DFT (LDA) run on BaPtNiAl5 in Imm2 (remark: doubtful: it includes the strain energy of another functional's geometry) finished: enthalpy of formation = -0.66 eV/atom
PET-OMat-S (machine-learned potential) run on scheelite SrWO4 in I41/a, +1.5% shear strain between [001] and [100] finished: strain energy per atom = 0.287 meV per atom, shear component of the stress tensor = 0.397 GPa
r2SCAN+rVV10 run on montroydite (HgO) finished: atomic volume = 16.1 Å³ per atom [lab value: volume 16.07 Å³/atom (diffraction)]
r2SCAN+rVV10+SOC run on Sn₆H₁₈F₂N₂Pd in C2/m finished: atomic volume = 15.2 Å³ per atom
DFT-PBEsol run on Al₅Ni₄Ru in P4/mmm, +0.75% uniaxial strain along [001] finished: average DOS within approximately ±0.2 eV of the Fermi level = 0.439 states/eV per atom, strain energy per atom = 0.329 meV per atom, σ (uniaxial, tension positive) = 1.130 GPa
PET-OMat-S (machine-learned potential) run on Al₂Co₅Ti₃ in P4/mmm finished: Voigt–Reuss–Hill shear modulus = 77.02 GPa, aggregate Young's modulus Y (VRH) = 199.7 GPa, elastic constant C11 = 242.7 GPa, elastic constant C12 = 126.1 GPa, elastic constant C13 = 122.0 GPa, elastic constant C33 = 244.7 GPa
DFT-r2SCAN run on Sn3Si2GeN8 in Cm finished: calculated direct gap E_g,dir = 1.604 eV
vdW-DF-C09 run on PtTaSe4 in C2/m finished: average DOS within approximately ±0.2 eV of the Fermi level = 0.528 states/eV per atom
DFT-PBEsol run on IrCr₅ in P4/mmm, +3% biaxial strain in the (001) plane, other dimensions held (remark: doubtful) finished: average nearest-neighbor distance = 2.483 Å, min. Cr–1NN distance = 2.439 Å, longest Cr–X distance (X = first-shell neighbor) = 2.901 Å
MS-B86bl run on Pd₆Ba₂GeAs in R3̄m (remark: doubtful: it includes the strain energy of another functional's geometry) finished: enthalpy of formation = -0.67 eV/atom
PET-OMat-S (machine-learned potential) run on Ga4Al4P5As3 in P3m1 finished: enthalpy of formation = -0.46 eV/atom
SevenNet-0 (machine-learned potential) run on Fe₃As in Pm3̄n finished: atomic volume = 12.3 Å³ per atom
SG4 run on Li₅HF₄ in R3̄m, +4.5% biaxial strain in the (0001) plane, other dimensions held finished: electron effective mass m* = 0.74 m0
DFT-HSE06 run on ordered Cd₀.₈Hg₀.₂S₀.₈Te₀.₂ in Cm, -1.6% biaxial strain in the (001) plane finished: calculated energy band gap = 0.93 eV
HSE06+D3(BJ) run on ZrSSe in Pmn2₁ finished: calculated energy band gap = 1.11 eV [lab value: ZrSSe (alloy, P-3m1): band gap 1.32 eV (optical absorption)]
PET-OMat-S (machine-learned potential) run on MnMgTeO₆ in P312, at 2 GPa (remark: not the ground state) finished: atomic volume = 11.0 Å³ per atom
DFT-r2SCAN run on AlCr₄ in I4/m finished: atomic volume = 11.8 Å³ per atom
r2SCAN+D3(BJ) run on W₃TaS₇Te in P3m1, +3% uniaxial strain along [11-20], other dimensions held finished: average nearest-neighbor distance = 2.447 Å, min. S–1NN distance = 2.401 Å, longest S–X distance (X = first-shell neighbor) = 2.469 Å
DD-PBE0 run on ordered Sn₀.₅Ge₂.₅N₄ in F4̄3m finished: calculated energy band gap = 3.10 eV
optPBE-vdW run on ordered CsLaS₀.₅Se₁.₅ in P3m1 finished: softest optical mode frequency at q = 0 (negative if unstable) = 30.48 cm⁻¹
DFT-HSE06 run on W₂B in I4/mcm, -2.25% uniaxial strain along [001] finished: average DOS within approximately ±0.2 eV of the Fermi level = 0.454 states/eV per atom, strain energy per atom = 9.224 meV per atom, σ (uniaxial, tension positive) = -10.94 GPa
DFT-HSE06 run on CuMo₂Al₃ in P4/mmm, -1% biaxial strain in the (001) plane finished: average DOS within approximately ±0.2 eV of the Fermi level = 0.382 states/eV per atom, strain energy per atom = 2.750 meV per atom, mean biaxial stress (tension positive) = -3.020 GPa
DFT-PBEsol run on AlAgSr in P6̄2m finished: bulk modulus B = 48 GPa
rVV10 run on F in C2/m (remark: doubtful) finished: m_h* (harmonic average over directions) = 2.943 m0